DFT results

1. Hf₂V (P3̄m1), -2% (0001) biaxial strain: PW91 density of electronic states g(E) within roughly 0.2 eV on either side of the Fermi level 1.061 states/eV per atom
2. TiP-type HfP (P6₃/mmc): TPSS (remark: doubtful: the average over energy may be far from the value at the Fermi level itself, and can even change the other way) density of electronic states g(E) within roughly 0.2 eV on either side of the Fermi level 0.244 states/eV per atom
3. Nb₃V₃C₄ (P4mm), at 2.5 GPa: AM05 density of electronic states g(E) within roughly 0.2 eV on either side of the Fermi level 0.800 states/eV per atom, electron spin polarization in an energy window around EF -10.39 %, largest single-site spin moment (m_max) 0.459 μ_B
4. Co₂Ni (P3̄m1): rSCAN density of electronic states g(E) within roughly 0.2 eV on either side of the Fermi level 0.872 states/eV per atom, average band velocity magnitude at EF 3.560 10⁵ m/s, electron spin polarization in an energy window around EF -69.77 %, largest single-site spin moment (m_max) 1.836 μ_B
5. NbReS₃Te (P3m1): PBE+D3(BJ) density of electronic states g(E) within roughly 0.2 eV on either side of the Fermi level 0.622 states/eV per atom
6. PtOTe (P3m1): DFT-PBEsol density of electronic states g(E) within roughly 0.2 eV on either side of the Fermi level 0.104 states/eV per atom
7. Co₃PtSi₄ (R3): DFT-PBEsol density of electronic states g(E) within roughly 0.2 eV on either side of the Fermi level 0.426 states/eV per atom
8. HfTa₂TiSi₄ (Pmm2): DFT (LDA) density of electronic states g(E) within roughly 0.2 eV on either side of the Fermi level 0.434 states/eV per atom
9. Ir6PbGe (P-6m2): DFT (r2SCAN) (remark: doubtful) density of electronic states g(E) within roughly 0.2 eV on either side of the Fermi level 0.569 states/eV per atom
10. RuNiAl₃ (I4mm), at 7.5 GPa: DFT-PBE density of electronic states g(E) within roughly 0.2 eV on either side of the Fermi level 0.314 states/eV per atom
11. NbTa₂O₆ (P3̄m1), +2.4% (0001) biaxial strain, out-of-plane dimension fixed: revPBE density of electronic states g(E) within roughly 0.2 eV on either side of the Fermi level 0.582 states/eV per atom
12. HfSi₂C₂Sn (P3m1): rSCAN density of electronic states g(E) within roughly 0.2 eV on either side of the Fermi level 0.343 states/eV per atom
13. NbTaC2 (R3m): DFT-PBE density of electronic states g(E) within roughly 0.2 eV on either side of the Fermi level 0.438 states/eV per atom, average band velocity magnitude at EF 5.213 10⁵ m/s
14. InVAs₂I₂ (Cm): vdW-DF-cx (remark: doubtful) density of electronic states g(E) within roughly 0.2 eV on either side of the Fermi level 0.387 states/eV per atom, electron spin polarization in an energy window around EF 19.74 %
15. AuSbCl₂I₂ (P3m1), at 3 GPa: PBE+D3(BJ) density of electronic states g(E) within roughly 0.2 eV on either side of the Fermi level 0.478 states/eV per atom
16. CuPtInPb (F-43m): DFT-PBEsol density of electronic states g(E) within roughly 0.2 eV on either side of the Fermi level 0.538 states/eV per atom, average band velocity magnitude at EF 7.610 10⁵ m/s
17. W₄MoN₅ (P6̄m2), +1% strain applied along the [0001] axis: DFT-PBEsol density of electronic states g(E) within roughly 0.2 eV on either side of the Fermi level 0.515 states/eV per atom, strain energy 1.539 meV per atom, uniaxial stress (tension positive) 5.770 GPa
18. β-FeB (Pnma), spins ferromagnetic: DFT-PBE density of electronic states g(E) within roughly 0.2 eV on either side of the Fermi level 0.799 states/eV per atom, electron spin polarization in an energy window around EF -72.13 %, largest single-site spin moment (m_max) 1.233 μ_B [experiment: FeB (Pnma): ordered moment = 1.1 μB (for Fe, 4 K, magnetisation)]
19. Li2AgAl (Fm-3m), on the lattice of Li2AgSn: RPBE density of electronic states g(E) within roughly 0.2 eV on either side of the Fermi level 0.359 states/eV per atom, average band velocity magnitude at EF 9.685 10⁵ m/s
20. TaCu (Pm3̄m): DFT-PBEsol (remark: doubtful) density of electronic states g(E) within roughly 0.2 eV on either side of the Fermi level 0.471 states/eV per atom
21. Ti₂Sn (P6₃/mmc), -0.5% (0001) biaxial strain: TPSS (remark: doubtful) density of electronic states g(E) within roughly 0.2 eV on either side of the Fermi level 0.565 states/eV per atom
22. rutile WO2 (P42/mnm): DFT-PBEsol density of electronic states g(E) within roughly 0.2 eV on either side of the Fermi level 0.321 states/eV per atom
23. MnFePtPd (Pmmm): WC (remark: not the ground state) density of electronic states g(E) within roughly 0.2 eV on either side of the Fermi level 1.057 states/eV per atom, electron spin polarization in an energy window around EF -56.31 %, largest single-site spin moment (m_max) 3.633 μ_B
24. PbSiAs2 (R3m): PW91 density of electronic states g(E) within roughly 0.2 eV on either side of the Fermi level 0.471 states/eV per atom